DFT results

Within SevenNet-0 (machine-learned potential), tetragonal lead titanate in P4mm, no. 99 is found to have a cell volume per atom of 14.3 Å³ per atom. Experiment gives it a volume of 12.67 Å³/atom (158 K, diffraction). orthorhombic MoW2O9 in Cmmm, no. 65 (+1% (001) biaxial strain) was studied in PBEsol, where its E_strained − E_unstrained equals 3.866 meV/atom and its average in-plane normal stress (+ tensile, − compressive) equals 4.446 GPa. CuPt-ordered In2PAs in R3m (+3% biaxial strain in the (0001) plane, other dimensions held) was studied in PET-OMAD-S+D3(BJ) (machine-learned potential), where its lowest zone-center optical phonon frequency (negative if imaginary) equals 48.85 cm^-1. rhombohedral YLiPCl in R3m, no. 160 (+2.25% equibiaxial strain in (0001), other strain components zero) was studied in LDA, where its harmonic average of the effective mass of holes over crystal directions equals 2.112 m₀. Within PET-OMAD-S+D3(BJ) (machine-learned potential), trigonal Al3SbAs2 in P3m1, no. 156 is found to have a cell volume per atom of 24.1 Å³ per atom. orthorhombic WTaO4 in Cmmm, no. 65 was studied in LDA, where its density of states N(E) averaged over approximately EF ± 0.2 eV equals 0.424 states/eV per atom. 2H-copper aluminum oxide in P63/mmc, no. 194 was studied in PBEsol, where its lowest zone-center optical phonon frequency (negative if imaginary) equals 72.47 cm^-1. tetragonal Al7YN8 in P4/mmm, no. 123 was studied in PET-OMat-S (machine-learned potential), where its G_Hill equals 163.4 GPa, its Hill Young's modulus EH equals 386.8 GPa, its elastic stiffness c11 equals 434.6 GPa, its elastic stiffness c12 equals 19.88 GPa, its elastic stiffness c13 equals 136.2 GPa and its elastic stiffness c33 equals 385.7 GPa.